{"formula": "GeTiO4", "sg": "Cmmm", "xc": "PBEsol", "formation energy [eV atom⁻¹]": -2.42}
{"formula": "monoclinic Mg2Zn3O5 (magnesium zinc oxide)", "sg": "Cm, #8", "case": "biaxially strained by -1% in the (001) plane", "xc": "PBE", "remark": "doubtful", "hole eff. mass (directional harmonic avg.) [m₀]": 0.727}
{"formula": "GeSi5", "sg": "Pmma", "case": "-1.6% uniaxial strain along [010]", "xc": "PBEsol", "mean atomic volume [Å³/atom]": 20.4}
{"formula": "Sr2CuO3", "sg": "Immm", "xc": "PBE", "mean atomic volume [Å³/atom]": 15.2, "experiment": "volume = 14.54 Å³/atom (diffraction)"}
{"formula": "orthorhombic zirconium disulfide", "sg": "Pca2_1, #29", "xc": "GFN1-xTB (tight binding)", "transverse elastic wave velocity in the polycrystal [km s⁻¹]": 2.838, "θD from elastic constants [K]": 345.3}
{"formula": "rhombohedral Cd2Zn3S5 (cadmium zinc sulfide)", "sg": "R3m, #160", "case": "-3% (11-20) biaxial strain, out-of-plane dimension fixed", "xc": "PET-OMat-S+D3(BJ) (machine-learned potential)", "ΔE vs. the undeformed cell [meV/atom]": 20.48, "mean in-plane stress (negative in compression) [GPa]": -5.325}
{"formula": "orthorhombic LaSO", "sg": "Cmce, #64", "xc": "r²SCAN", "remark": "without LO-TO splitting", "highest optical phonon frequency at Γ [cm⁻¹]": 503, "experiment": "highest zone-centre phonon = 498 cm⁻¹ (powder, Raman)"}
{"formula": "cubic LaAlO3", "sg": "Pm-3m", "case": "at 2 GPa", "xc": "PBEsol", "H − H(Imma) [meV/atom]": 4.650}
{"formula": "cubic BYNO", "sg": "Fm-3m, #225", "case": "uniaxial [111] strain of -4.5%", "xc": "HSE06", "calculated minimum direct band gap [eV]": 4.207, "experiment": "unstrained Ba2YNbO6 (Fm-3m): band gap = 3.8 eV (powder, diffuse reflectance)"}
{"formula": "trigonal Li2RhInO4 (lithium rhodium indium oxide)", "sg": "P-3m1, #164", "xc": "PBEsol", "mean atomic volume [Å³/atom]": 12.5}
{"formula": "monoclinic CoSb2", "sg": "P21/c", "xc": "PBE", "remark": "doubtful: it includes the strain energy of another functional's geometry", "formation energy [eV atom⁻¹]": -0.16, "experiment": "formation enthalpy = -54 kJ/mol, or -0.187 eV/atom (298 K)"}
{"formula": "Ga4TeSe3", "sg": "P3m1", "case": "+1% uniaxial strain along [0001], other dimensions held", "xc": "HSE06@PBE", "calculated minimum direct band gap [eV]": 1.162}
{"formula": "AlN", "sg": "F-43m", "case": "at 3 GPa", "xc": "r²SCAN", "mean atomic volume [Å³/atom]": 10.3, "experiment": "AlN (P63mc) at ambient pressure: volume = 10.43 Å³/atom (diffraction)"}
{"formula": "cubic potassium hexabromotellurate", "sg": "Fm-3m, #225", "xc": "PBE", "electron effective mass [m₀]": 0.42}
{"formula": "orthorhombic Cd2Hg3SeTe4", "sg": "Imm2, #44", "xc": "r²SCAN", "mean atomic volume [Å³/atom]": 34.2}
{"formula": "hexagonal MoSSe", "sg": "P-6m2, #187", "case": "sheared by +3.6% between the [1-100] and [11-20] axes", "xc": "HSE06@PBE", "calculated minimum direct band gap [eV]": 1.475}
{"formula": "rhombohedral HfNb4C5 (hafnium niobium carbide)", "sg": "R-3m, #166", "xc": "MACE-MPA-0 (machine-learned potential)", "lowest zone-center optical phonon frequency (negative if imaginary) [cm⁻¹]": 93.90}
{"formula": "rhombohedral ScSbSe2Te", "sg": "R3m, #160", "case": "uniaxial [1-100] strain of +1.5%", "xc": "HSEsol", "calculated minimum direct band gap [eV]": 0.712}
{"formula": "B2 MgLa", "sg": "Pm-3m", "xc": "PBE", "electronic density of states near the Fermi level (within about 0.2 eV) [states/eV per atom]": 1.065, "Fermi-surface average of vF [10⁵ m/s]": 3.427, "Hill shear modulus [GPa]": 21.26, "Young's modulus (Voigt–Reuss–Hill average) [GPa]": 52.92, "elastic stiffness constant C11 [GPa]": 47.00, "elastic stiffness constant C12 [GPa]": 28.32}
{"formula": "trigonal Pb2ZnSTe2", "sg": "P3m1, #156", "xc": "MACE-MPA-0+D3(BJ) (machine-learned potential)", "remark": "without LO-TO splitting", "highest optical phonon frequency at Γ [cm⁻¹]": 201}
{"formula": "monoclinic manganese(II) pyrophosphate", "sg": "P2_1/c, #14", "case": "biaxially strained by +0.8% in the (001) plane", "xc": "RPBE", "remark": "not the ground state", "electron effective mass [m₀]": 3.48}
{"formula": "tetragonal MgSn5O6 (magnesium tin oxide)", "sg": "P4mm, #99", "xc": "PBE", "remark": "doubtful: it includes the strain energy of another functional's geometry", "formation energy [eV atom⁻¹]": -1.31}
{"formula": "monoclinic Ta-W-Mo compound TaW3Mo3", "sg": "Cm, #8", "case": "biaxially strained by +0.5% in the (001) plane", "xc": "PBE", "maximum distance from Mo to its first-shell neighbors [angstrom]": 3.253, "(001) out-of-plane strain [%]": -0.421}
{"formula": "monoclinic InCuO (indium copper oxide)", "sg": "C2/c, #15", "case": "at 2.5 GPa", "xc": "LDA", "electronic density of states near the Fermi level (within about 0.4 eV) [states/eV per atom]": 0.217}